Calculated properties

compound; space group; system; lab value; method; remark; result
Fe1 Mn1 Ni1; P3m1; -; -; PET-OMat-S (machine-learned potential); -; "stiffness matrix element C44 94.03 GPa; ν (Hill average) 0.162; speed of sound (longitudinal, polycrystalline) 5.497 km s⁻¹; transverse elastic wave velocity in the polycrystal 3.491 km s⁻¹; elastic Debye temperature θD 519.3 K"
Cd5 Pb1 S6; Cm; with the lattice vectors of Cd5HgS6; -; PBE0@PBE; -; theoretical Eg^dir 3.191 eV
O6 Pb2 Sn1 Ti1; P4/mmm; -; -; WC; -; theoretical Eg^dir 2.171 eV
O4 Ti1 V1; I-4m2; under biaxial strain of -1% in the (110) plane; -; PBEsol+U; -; magnetization M 0.17 μB per atom
zirconium(IV) oxide; Pca2_1; -; ZrO2 (monoclinic, P21/c): smallest direct gap 5.3 eV (electron energy loss spectroscopy); GGA-PBE; -; theoretical Eg^dir 3.963 eV
Co2 Ir1 Pt1; I-4m2; -; -; GGA-PBEsol; -; "density of states N(E) averaged over approximately EF ± 0.2 eV 1.492 states/eV per atom; Fermi velocity averaged over the Fermi surface 2.752 10⁵ m/s; spin polarisation of the electronic states near the Fermi level -4.05 %; maximum spin magnetic moment on a single atom 1.398 μB"
Heusler TiCo2Sn; Fm-3m; -; -; PET-OMat-S (machine-learned potential); -; bulk elastic modulus 156 GPa
Bi1 Ca2 O6 Sc1; P4/mmm; -; -; LDA; -; volume 13.4 A^3/atom
Ni3 P4 Ta2; Cmce; -; -; GGA-PBE; -; maximum spin magnetic moment on a single atom 0.000 μB
alpha-tin(II) oxide; P4/nmm; under biaxial strain of +2% in the (001) plane; -; r2SCAN+D3(BJ); -; average in-plane stress (tensile positive) 3.614 GPa
Sb3 Te4; P6_3/m; -; -; GGA-PBE; -; formation energy from the elements 0.04 eV/atom
ordered In0.25Ga0.75Se0.75S0.25; P3m1; under biaxial strain of -1% in the (0001) plane; -; PBE+D3(BJ); -; "hole effective mass (harmonic mean over directions) 0.272 m₀; ΔE vs. the undeformed cell 1.638 meV atom⁻¹; average in-plane stress (tensile positive) -1.075 GPa"
tantalum diarsenide; C2/m; under biaxial strain of +0.8% in the (010) plane; TaAs2 (C2/m): highest zone-centre phonon 286 cm⁻¹ (by Raman scattering, on a single crystal); GGA-PBEsol; without LO-TO splitting; highest optical phonon frequency at Γ 271 1/cm
Hf2 N4 Ti1 V1; P2/m; -; -; HSEsol; -; theoretical band gap 0.00 eV
ordered Ta0.25Nb0.75N; C2/m; -; -; LAK; -; density of states N(E) averaged over approximately EF ± 0.2 eV 0.347 states/eV per atom
Ca2 Cr1 F1 O3; P4/nmm; -; -; PBE+U; -; "length of lattice vector a 3.883 Å; unit cell dimension c 11.99 Å"
indium trifluoride; R-3c; P = 10 GPa; InF3 (R-3c) at ambient pressure: volume 15.19 Å³/atom (diffraction); r²SCAN; -; volume 12.2 A^3/atom
LaTiAl2O6; P4/mmm; -; -; GGA-PBEsol; -; "density of states N(E) averaged over approximately EF ± 0.2 eV 0.247 states/eV per atom; spin polarisation of the electronic states near the Fermi level 99.94 %; maximum spin magnetic moment on a single atom 0.942 μB"
Al4 Co1 La1; Pmma; -; -; SCAN; -; density of states N(E) averaged over approximately EF ± 0.4 eV 0.260 states/eV per atom
Bi2 Ca2 O1 Sr2; Imm2; -; -; GGA-PBEsol; without LO-TO splitting; highest optical phonon frequency at Γ 325 1/cm
scandium orthotantalate; P2_1; under uniaxial strain of +0.5% in the [100] direction; -; PET-MAD-S 1.6 (machine-learned potential); -; volume 10.9 A^3/atom
Hf1 Mo1 N3 Ru1; I4mm; -; -; PW91; -; density of states N(E) averaged over approximately EF ± 0.2 eV 0.765 states/eV per atom
dilithium tungstate; Fd-3m; -; Li2WO4 (R-3): formation enthalpy -1603 kJ/mol, or -2.373 eV/atom; GGA-PBEsol; -; formation energy from the elements -2.27 eV/atom
Mo2N; I41/amd; +3.6% biaxial strain in the (001) plane, other dimensions held; -; GGA-PBEsol; -; "mean nearest-neighbor separation 2.076 Å; shortest Mo–X distance (X in the first shell) 2.076 Å; longest Mo–neighbour distance in the first coordination sphere 2.186 Å"